DFT results

Q: What does SevenNet-0 (machine-learned potential) give for a neutral phosphorus antisite on the indium site in InGaPSb (P3m1) (biaxial ε∥ = -2.4%, (0001) plane in the ordered lattice's basis, cell size 36 atoms, μi at pure-element values)?
A: The defect formation energy is 0.90 eV.

Task: estimate the PBEsol result for substitutional silicon on the aluminum site (site 3 of 3) in GaAl3N4 (Pm) (1-in-12 replacement).
Answer: calculated largest energy gap near the Fermi level 3.368 eV and calculated highest occupied to lowest unoccupied eigenvalue gap 0.000 eV
Experiment gives Al0.75Ga0.25N (alloy, wurtzite, P63mc) a band gap of 5.25 eV (film, 300 K, deep-UV photoluminescence).

Q: What does HSE06 give for PbCdTe2 (P63mc)?
A: The calculated lowest direct bandgap is 1.730 eV.

Q: What does PBE0@PBE give for Si(111) (H-terminated 12.5 Å slab)?
A: The calculated E_gap is 2.24 eV.
When bulk Si (Fd-3m) is measured, the band gap is 1.17 eV (indirect).

Task: estimate the LDA result for CoNi2(0001) (P-3m1) (18.0 Å thick film).
Answer: surface energy 2.82 J/m²

Task: estimate the MACE-MPA-0 (machine-learned potential) result for Hf3Zr2SnO2 (C2).
Answer: bulk modulus K 141 GPa

Q: What does LDA give for a 2D sheet of BN (P-6m2) (1L)?
A: The electron affinity is 1.62 eV.
When BN (cubic, F-43m) is measured, the electron affinity is -0.3 eV.

Q: What does revTPSS give for the (100) surface of InGaP2 (Pmn21) (8.1 Å film)?
A: The ionisation energy is 5.46 eV.

Task: estimate the PBE result for a neutral nitrogen-site vacancy (next to 2 Al and 4 Sc) in Sc6InAlN8 (Pmmm) (relative to the pure elements, supercell of 32 atoms).
Answer: defect formation energy 3.20 eV

Q: What does HSE06@PBE give for a 2D sheet of Sb2S3 (P-3m1) (2L)?
A: The ionisation energy is 5.83 eV.

Q: What does PBEsol give for WMo(010) (Imma) (8.9 Å thick film)?
A: The density of states within about 0.2 eV of the Fermi energy is 0.820 states/eV per atom.

Task: estimate the AM05 result for a neutral platinum antisite on the aluminum site (10-fold site) in PtCuAl4 (R-3m) (relative to the pure elements, supercell of 24 atoms) (remark: doubtful: it includes the strain energy of another functional's geometry).
Answer: defect formation energy -0.13 eV

Task: estimate the PBEsol result for Sb substituting for Ge (site 2 of 3) in Ge7Si (R3) (14.3% Sb).
Answer: density of states within about 0.4 eV of the Fermi energy 0.321 states/eV per atom

Task: estimate the r2SCAN result for Ga substituting for Zn (site 1 of 3) in Zn3InAlO6 (R3m) (1 in 12) (remark: doubtful).
Answer: substitutional energy 0.06 eV

Task: estimate the SCAN result for SnSiO4(100) (P-421m) (9.1 Å thick film).
Answer: ionisation energy 7.77 eV

Task: estimate the r2SCAN result for a neutral magnesium-site vacancy in Mg2HgZnO4 (P4/mmm) (periodic cell with 32 atoms).
Answer: mean outward displacement of first-shell atoms from the defect site 0.209 Å and displacement d_max of the most displaced host atom 0.226 Å